First-principles data

Hf₂TiNb₃N₆ (P3m1)
functional: DFT (LDA)
lattice constant a: 3.090 Å
lattice constant c: 15.11 Å
density: 10.20 g/cm³
mean distance to the nearest neighbour: 2.171 Å
shortest distance from Nb to its first shell of neighbours: 2.184 Å
longest distance from Nb to its first shell of neighbours: 2.215 Å

Hf₂Cr₃B₆ (Cmmm)
functional: DFT-PBE
lattice constant a: 7.394 Å
lattice constant b: 8.849 Å
lattice constant c: 3.381 Å

CsK₂ (P6₃/mmc), ε_biax = -1% in the (0001) plane
functional: DFT (LDA)
lattice constant a: 8.383 Å
lattice constant c: 14.36 Å
density: 1.604 g/cm³
mean distance to the nearest neighbour: 4.431 Å
shortest distance from Cs to its first shell of neighbours: 4.924 Å
longest distance from Cs to its first shell of neighbours: 5.373 Å

HfMoN₂ (P6̄m2)
functional: DFT-PBEsol
lattice constant a: 2.927 Å
lattice constant c: 5.769 Å
density: 11.73 g/cm³
mean distance to the nearest neighbour: 2.189 Å
shortest distance from N to its first shell of neighbours: 2.155 Å
longest distance from N to its first shell of neighbours: 2.291 Å

Ti2SiGe (P-6m2), +1% biaxial strain in the (11-20) plane
functional: DFT-PBEsol
lattice constant a: 3.488 Å
lattice constant c: 6.531 Å
density: 4.807 g/cm³
mean distance to the nearest neighbour: 2.569 Å
shortest distance from Ti to its first shell of neighbours: 2.557 Å
longest distance from Ti to its first shell of neighbours: 2.607 Å

Fe₂AlB₂ MAB phase, ε_biax = -0.8% in the (001) plane
functional: DFT-PBE
lattice constant a: 2.891 Å
lattice constant b: 10.93 Å
lattice constant c: 2.872 Å
density: 5.864 g/cm³
mean distance to the nearest neighbour: 2.001 Å
shortest distance from Al to its first shell of neighbours: 2.252 Å
experimental value: Fe2AlB2 (Cmmm): a = 2.926, b = 11.032, c = 2.868 Å (powder XRD, on the paper's own axes)

Ni₇Au (P4/mmm), ε_biax = -3% in the (001) plane
functional: DFT-PBE
lattice constant a: 5.003 Å
lattice constant c: 3.689 Å
density: 10.93 g/cm³
mean distance to the nearest neighbour: 2.452 Å
shortest distance from Ni to its first shell of neighbours: 2.402 Å
longest distance from Ni to its first shell of neighbours: 2.605 Å

Sr₂Pb₂ZrSnTi₂O₁₂ (I4mm)
functional: DFT-PBEsol
lattice constant a: 5.651 Å
lattice constant c: 16.28 Å
density: 6.947 g/cm³
mean distance to the nearest neighbour: 2.093 Å
shortest distance from Ti to its first shell of neighbours: 1.811 Å
longest distance from Ti to its first shell of neighbours: 2.060 Å

Au3In4Sn2 (P-3m1)
functional: DFT-PBEsol
lattice constant a: 4.633 Å
lattice constant c: 11.51 Å
density: 9.996 g/cm³
mean distance to the nearest neighbour: 2.838 Å

In₃GaTeSe₃ (P3m1), under 2 GPa
functional: PBE+D3(BJ)
lattice constant a: 3.968 Å
lattice constant c: 16.32 Å
density: 5.812 g/cm³
mean distance to the nearest neighbour: 2.624 Å
shortest distance from Te to its first shell of neighbours: 2.778 Å
longest distance from Te to its first shell of neighbours: 2.778 Å

ZnAl₂P₂I₂ (C2), ε_biax = -1% in the (001) plane
functional: DFT-PBE
lattice constant a: 7.941 Å
lattice constant b: 11.48 Å
lattice constant c: 5.804 Å
density: 3.667 g/cm³
mean distance to the nearest neighbour: 2.428 Å
shortest distance from P to its first shell of neighbours: 2.299 Å

NiNbO2S2 (Pm), at 8 GPa
functional: DFT-PBEsol
lattice constant a: 4.809 Å
lattice constant b: 3.344 Å
lattice constant c: 4.794 Å
density: 5.338 g/cm³
mean distance to the nearest neighbour: 1.970 Å
mean distance from the Ni site to its 6 nearest neighbours: 2.110 Å

Hf3MoN2 (Amm2), +3.6% uniaxial strain along [001]
functional: DFT-PBE
lattice constant a: 3.189 Å
lattice constant b: 7.481 Å
lattice constant c: 7.504 Å
density: 12.23 g/cm³
mean distance to the nearest neighbour: 2.187 Å
shortest distance from Hf to its first shell of neighbours: 2.187 Å

NiAs-type MnSb, ε_biax = +2% in the (0001) plane
functional: DFT-PBE
lattice constant a: 4.175 Å
lattice constant c: 5.539 Å
density: 7.020 g/cm³
mean distance to the nearest neighbour: 2.775 Å
shortest distance from Mn to its first shell of neighbours: 2.769 Å
longest distance from Mn to its first shell of neighbours: 2.780 Å
experimental value: unstrained MnSb (NiAs type, P63/mmc): a = 4.12, c = 5.784 Å; unstrained MnSb (P63/mmc): density = 6.9 g/cm³

Nb₂O₅ (Pbam), +0.5% uniaxial deformation along [010]
functional: DFT (r2SCAN)
lattice constant a: 5.450 Å
lattice constant c: 3.546 Å
density: 3.676 g/cm³
mean distance to the nearest neighbour: 1.847 Å
shortest distance from Nb to its first shell of neighbours: 1.793 Å
longest distance from Nb to its first shell of neighbours: 2.096 Å
experimental value: unstrained Nb2O5 (phase not stated): density = 4.47 g/cm³ (given as specific gravity)

chalcopyrite BeSiN₂ (I4̄2d)
functional: DFT-PBE
lattice constant a: 4.074 Å
lattice constant c: 8.167 Å
density: 3.190 g/cm³
mean distance to the nearest neighbour: 1.760 Å
shortest distance from Be to its first shell of neighbours: 1.776 Å
longest distance from Be to its first shell of neighbours: 1.776 Å
experimental value: BeSiN2 (wurtzite, P63mc): density = 3.24 g/cm³ (X-ray density)